DFT results

trigonal Ta6CN2 [P-31m] by DFT (PBEsol) (remark: doubtful: it includes the strain energy of another functional's geometry) => heat of formation -1.0 eV/atom
phenacite-type Ge3N4 by DFT (PBEsol) (remark: doubtful) => heat of formation -0.2 eV/atom [observed: Ge3N4 (phase not stated): formation enthalpy = -0.0973 eV/atom (298 K)]
Y2OTe2 [P-6m2] by DFT-LDA (remark: doubtful: it includes the strain energy of another functional's geometry) => heat of formation -2.0 eV/atom
cubic KI (potassium iodide) [Pm-3m] by r²SCAN+D4 (remark: doubtful: it includes the strain energy of another functional's geometry) => heat of formation -1.8 eV/atom [observed: KI (Fm-3m): formation enthalpy = -327.9 kJ/mol (compiled standard enthalpy)]
C14 YMg2 [P63/mmc] by PET-OMat-S (machine-learned potential) => heat of formation -0.1 eV/atom [observed: formation enthalpy = -42.61 kJ/mol (calorimetry)]
orthorhombic CrCoS2Br2 [Pmm2], sheet, 1 layer by rev-vdW-DF2 => heat of formation -0.7 eV/atom
monoclinic NbBiS2Se2 [Pm], sheet, 1 layer by PET-OMat-S+D3(BJ) (machine-learned potential) => heat of formation -0.5 eV/atom
GeSnSi2O8 [P2/m] by optB86b-vdW => heat of formation -2.3 eV/atom
rhombohedral Sb2Te3 [R-3m], sheet, 1 layer by SevenNet-0+D3(BJ) (machine-learned potential) => heat of formation -0.1 eV/atom
In3AlP4 [I-42m] by SevenNet-l3i5 (machine-learned potential) => heat of formation -0.3 eV/atom
Fe2P-type Pt2Ge by DFT (PBEsol) => heat of formation -0.4 eV/atom
3R-WS2 by r²SCAN+rVV10 (remark: doubtful: it includes the strain energy of another functional's geometry) => heat of formation -1.0 eV/atom [observed: WS2 (P63/mmc): formation enthalpy = -259.4 kJ/mol (thermochemical tables)]
Na2BiNbO6 [Fm-3m] by DFT (PBEsol) => heat of formation -1.8 eV/atom
SiS2-type BeBr2 by r²SCAN+rVV10 (remark: doubtful: it includes the strain energy of another functional's geometry) => heat of formation -1.3 eV/atom [observed: formation enthalpy = -353.5 kJ/mol, or -1.221 eV/atom (298.15 K)]
trigonal Ti3W3Al2C4 (titanium tungsten aluminum carbide) [P-3m1] by DFT (PBE) => heat of formation -0.4 eV/atom
CsCl-type AuCs by PET-OMAD-S (machine-learned potential) => heat of formation -0.2 eV/atom
rhombohedral Mn3ZnMgLiO8 [R3m] by DFT (PBEsol) => heat of formation -2.0 eV/atom
tetragonal Ni2B (nickel boride) [I4/mcm] by vdW-DF2 (remark: doubtful: it includes the strain energy of another functional's geometry) => heat of formation -0.1 eV/atom [observed: formation enthalpy = -63.8 kJ/mol (tetragonal, 298 K)]
monoclinic InScSi2O7 [C2] by DFT (PBE) => heat of formation -2.7 eV/atom
1T-NiTe2 by DFT (PBE) => heat of formation -0.2 eV/atom [observed: formation enthalpy = -21 kcal/mol (298 K)]
orthorhombic intermetallic PtAgCu2 [Pmm2] by r2SCAN meta-GGA => heat of formation 0.0 eV/atom
orthorhombic Pt3Si2 (platinum silicide) [Cmcm] by PW91 (remark: doubtful: it includes the strain energy of another functional's geometry) => heat of formation -0.6 eV/atom
orthorhombic HfTi3O8 (hafnium titanium oxide) [Immm] by DFT (PBEsol) => heat of formation -3.2 eV/atom
orthorhombic ZrTiSi2 (zirconium titanium silicide) [Pmc21] by DFT (PBEsol) => heat of formation -0.9 eV/atom